Calculations on CsBiH (C2/m) with HSE06 yield a volume of 38.3 Å³/atom.
With WC, we obtain for Zr4SiN5 (R-3m) (remark: doubtful: it includes the strain energy of another functional's geometry) an energy of formation of -1.48 eV/atom.
With AM05, we obtain for Ba3Sn2Ge2 (Immm) (on the lattice of Ba3Ga2Ge2) a density of states within about 0.2 eV of the Fermi level of 0.552 states/eV per atom.
With HSE06, we obtain for La5Cd2Sn (I4/mcm) (-1.2% (001) biaxial strain) a volume of 32.5 Å³/atom.
With SevenNet-0+D3(BJ) (machine-learned potential), we obtain for C12H12S4 (P21/c) (under an applied pressure of 8 GPa) a volume of 7.7 Å³/atom. Measurements on C12H12S4 (P21/c) at ambient pressure find a volume of 10.66 Å³/atom (296 K, diffraction).
Calculations on Ti2Co4NiIr (P4/mmm) (cell parameters taken from Ti2Co4IrPt) with r2SCAN (remark: doubtful) yield a net moment of 0.56 μB/atom.
Calculations on Pb2Sn2STe3 (Pmmm) with AM05 yield a volume of 30.8 Å³/atom.
Calculations on KLaSn2O6 (P4/mmm) (-2.4% uniaxial strain along [100]) with r2SCAN yield a mean electron mass of 0.24 m_e.
With LDA, we obtain for Pt4Ni3Sn (I4/mmm) (ferromagnetic configuration) a net moment of 0.21 μB/atom.
Calculations on AgI3 (R-3m) with r2SCAN yield a volume of 39.7 Å³/atom.
With HSE12s, we obtain for In2HfBr2I4 (C2/m) (+3% (100) biaxial strain, out-of-plane dimension fixed) a theoretical smallest direct gap of 2.928 eV.
Calculations on C13H10N4O5 (C2) (under an applied pressure of 2 GPa) with HSE06+D3(BJ) yield a theoretical band gap of 2.70 eV.
Calculations on K3SeO4F (P-43m) (on the lattice of K3TeO4F) with HSE06 (remark: doubtful) yield a hole mass (harmonic mean over directions) of 6.161 m_e.
Calculations on Ni2AuZn (P4/mmm) with LDA yield a density of states within about 0.2 eV of the Fermi level of 1.011 states/eV per atom, a mean Fermi velocity of 2.659 10⁵ m/s, a spin polarisation near the Fermi level of -27.58 % and a largest spin moment on one atom of 0.191 μB.
Calculations on MgSnP2O8 (C2/m) (-0.5% (010) biaxial strain) with r2SCAN (remark: doubtful) yield a hole mass (harmonic mean over directions) of 2.022 m_e.
Calculations on HfV2C2 (C2/m) (C2/m order) with r2SCAN yield an energy of formation of -0.65 eV/atom.
With PBEsol, we obtain for Mg3Pb3Se5Te (P3m1) a volume of 32.3 Å³/atom.
Calculations on Hf4Fe4Cu2Rh2AlIn3 (Fmm2) with r2SCAN (remark: not the ground state) yield a density of states within about 0.4 eV of the Fermi level of 0.694 states/eV per atom, a spin polarisation near the Fermi level of -23.95 % and a largest spin moment on one atom of 1.891 μB.
With BLYP, we obtain for Sr3Mg2Ag2Bi4 (P-3m1) a theoretical band gap of 0.00 eV.
With sX-LDA, we obtain for NaLiSc2S4 (P3m1) (-4.5% (0001) biaxial strain) a theoretical smallest direct gap of 2.789 eV.
With MS-B86bl, we obtain for K2SrPbI6 (Fm-3m) a hole mass (harmonic mean over directions) of 0.929 m_e.
With r2SCAN, we obtain for MgSc2SnO6 (R3) a shear modulus (Hill average) of 83.95 GPa, a Young's modulus (Hill average) of 216.7 GPa, an elastic constant C11 of 305.9 GPa, an elastic constant C12 of 141.4 GPa and an elastic constant C13 of 104.3 GPa.
Calculations on MgGa6Al (P4/mmm) (under an applied pressure of 5 GPa) with r2SCAN yield a density of 5.984 g/cm³ and a change in volume of -6.627 %.
With r2SCAN, we obtain for Cu2Co2Al7 (C2/m) an energy of formation of -0.27 eV/atom.